First-principles data

formula; symmetry; case; functional; remark; result; experimental value
Cu₂Ba₃Te₄; I4̄2d; -; PBE; -; formation energy -1.14 eV/atom; -
(CNCl)(CCl4); Cc; -; r2SCAN+D4; -; calculated band gap 4.72 eV; -
SnTiCr₂O₈; Imm2; -; r2SCAN+U; -; "density 5.31 g/cm³; states at Fermi level 0.025 per eV per atom"; -
Cs3AlH4I2; C2; -; r2SCAN; -; "density 3.52 g/cm³; energy above competing phases 25 meV/atom; cohesive energy 2.61 eV/atom"; -
PdCu₂LaBa₂O₇; Pmmm; element: Cu; PET-OMat, harmonic (on a structure that the potential relaxed and DFT didn't); -; "lowest optical phonon at Γ (negative if imaginary) by a learned potential -40 cm⁻¹; highest phonon at Γ without the LO shift by a learned potential 578 cm⁻¹; lowest phonon among the waves that double the cell (negative if imaginary) by a learned potential -139 cm⁻¹; most imaginary phonon (negative, or 0 if there is none) by a learned potential -139 cm⁻¹; top of the phonon spectrum by a learned potential 594 cm⁻¹"; -
SrGeOS2; P212121; -; r2SCAN+rVV10; -; volume 22.6 Å³/atom; -
ZrCs₂Cl₆; Fm3̄m; -; PBE; -; volume 34.7 Å³/atom; volume = 31.31 Å³/atom (diffraction)
BrCl; C2/m; -; HSE06; -; calculated least direct gap 1.30 eV; -
Al₂Zn₂Cd₃Te₈; F222; -; r2SCAN; -; volume 32.2 Å³/atom; -
K2SrP4O12; I-4; -; r2SCAN; -; volume 14.8 Å³/atom; volume = 14.83 Å³/atom (diffraction)
Sn₉Pd₂K₄; I4mm; -; PBE; -; volume 35.7 Å³/atom; -
MnCl₂; P4₂/mnm; -; a study of an altermagnet's splitting in HSE06 (with r2SCAN+U+rVV10's k-mesh correction); -; mean altermagnetic splitting in HSE06 0.126 eV; -
perovskite MnDyO₃; -; -; r2SCAN+U; 4f moments left out; "largest atomic moment 3.34 μB; magnetisation 0.82 T; lead of parallel spins over the best other order 4 meV per magnetic atom"; -
FeMn₂CrP₄; Cc; -; r2SCAN; -; volume 12.3 Å³/atom; -
AlSCl; Pca21; -; HSE06; -; calculated band gap 5.65 eV; -
Hg₃AsS₄F; P6₃mc; -; r2SCAN; -; calculated band gap 1.68 eV; -